First-principles data

At the r²SCAN level, Hf3TiBN3 (#221) shows a net magnetic moment of 0.00 μB/atom. At the r²SCAN level, VB4 (#71) shows a density of 4.00 g/cm³, an energy above competing phases of 144 meV/atom, a cohesive energy of 6.21 eV/atom and a states at Fermi level of 0.31 per eV per atom. According to r2SCAN+rVV10, CaPbTi2O6 (R3) has a formation energy of -3.03 eV/atom. According to r2SCAN+rVV10, thorium oxyselenide (ThOSe) (#129) (remark: without LO-TO splitting) has a highest zone-center phonon frequency of 450 cm-1. At the r2SCAN+rVV10 level, ScIn2Cl4F (#123) shows a density of 3.36 g/cm³, an energy above competing phases of 8 meV/atom and a cohesive energy of 4.01 eV/atom. At the r²SCAN level, KLiTa2O6 (#99) shows a net magnetic moment of 0.00 μB/atom. At the PBEsol, at 300 K with vibrations level, Cu2Si3P5 (#5) shows a volume at 300 K with vibrations by PBEsol of 17.70 Å³ per atom. According to r2SCAN+rVV10, Ba4OBr3Cl3 (#186) has a largest coupling of a longitudinal thickness vibration of 6.4 %, a largest longitudinal piezoelectric strain coefficient of 24.2 pC/N, a largest longitudinal piezoelectric stress coefficient of 0.39 C/m², a largest transverse coefficient e31,f of a clamped film of 0.41 C/m², a largest longitudinal piezoelectric voltage coefficient of 280.0 mV m/N and a largest harvesting figure e31,f²/ε of 2.1 GPa. According to r2SCAN+rVV10, In4SnS4 (#205) has a net magnetic moment of 0.00 μB/atom. According to r²SCAN, ScZrCN (#123) has a formation energy of -1.44 eV/atom. According to r2SCAN+rVV10, Na5BaPbBi (#160) has a formation energy of -0.43 eV/atom. At the r2SCAN+rVV10 level, Rb6OTe2 (#164) shows a formation energy of -1.22 eV/atom. Experimentally, LiH2IO (Pm-3m) has a formation enthalpy of -590.5 kJ/mol (powder, 298.15 K, National Bureau of Standards evaluation of thermochemical measurements). At the rev-vdW-DF2 level, LiI·H2O (#51) shows a formation energy of -1.16 eV/atom. At the HSE level, gamma′-GaSe (R-3m) shows a net magnetic moment of 0.00 μB/atom. At the r2SCAN+rVV10 level, Tl2ZrF6 (#164) (gap: HSE06, wavelength: 180, thickness: 500) shows a calculated Kane energy of the transition across the least direct gap of 4.86 eV. According to r²SCAN, Y3Pt2 (#148) has a net magnetic moment of 0.00 μB/atom. According to r2SCAN+rVV10, Tl2MnVCl6 (Fm-3m) has a largest atomic moment of 4.38 μB, a magnetisation of 0.00 T and a lead of parallel spins over the best other order of -2.1 meV per magnetic atom. At the r2SCAN+rVV10 level, Cd4PI5 (Pmm2) shows a net magnetic moment of 0.00 μB/atom. According to DD-r2SCANH with spin-orbit coupling, BaMg2P2 (#164) has a calculated band gap of 2.09 eV. At the r²SCAN level, KLiIn2Sb2 (#156) shows a hole mass in the heaviest direction of 1.01 mₑ, a density-of-states mass of the holes of 0.92 mₑ, a holes' distance to the next band at their edge of 0.67 eV and a holes' least distance to the next band, among the states near their edge of 0.53 eV. At the r2SCAN+rVV10 level, YBi2O4I (#123) shows a density of 7.97 g/cm³, an energy above competing phases of -68 meV/atom and a cohesive energy of 4.94 eV/atom. At the linear response in PBEsol level, Sc3ZrIn2N2 (#156) shows an electron-phonon coupling λ of 0.30. According to r²SCAN, Mg2Pd5HgPb2 (#160) has an energy above competing phases of 56 meV/atom and a states at Fermi level of 0.40 per eV per atom. According to GGA-PBEsol, ScRu2Si2 (#57) has a formation energy of -0.86 eV/atom. At the r²SCAN level, GaAlSiO4 (#33) shows a calculated Kane energy of the transition across the least direct gap of 1.34 eV. At the r²SCAN level, CsIrAs (P4/nmm) shows a plasma energy in r2SCAN of 2.89 eV, a resistivity at 300 K of a square wire 8 nm wide in r2SCAN of 48.1 μΩ cm, a phonon-limited resistivity at 77 K by Ziman's formula in r2SCAN of 6.80 μΩ cm, a rise of the phonon-limited resistivity with temperature at 300 K in r2SCAN of 0.35 % per K, a Drude lifetime of the electrons at 300 K in r2SCAN of 16.5 fs and a ratio of the highest to the lowest resistivity by direction in r2SCAN of 7.65. At the r²SCAN level, Ti3Nb2Si3C (#193) shows a net magnetic moment of 0.00 μB/atom. According to r²SCAN, NbCrP (#62) has a net magnetic moment of 0.62 μB/atom. Measurements on PdH (Fm-3m) find a volume of 8.12 Å³/atom (diffraction). According to r²SCAN, palladium hydride (PdH) (#216) has a volume of 9.4 Å³/atom. According to HSE06+D3, RbAgTe (Pnma) has a calculated least direct gap of 1.55 eV, a density of 6.23 g/cm³ and an energy above competing phases of -37 meV/atom. According to phonons alone in r2SCAN, at 300 K, ZrTaTcOs (#216) has a mean free path of electrons at 300 K in r2SCAN of 50.2 nm. At the r2SCAN+rVV10 level, stannite copper cadmium tin selenide (#121) shows a formation energy of -0.43 eV/atom.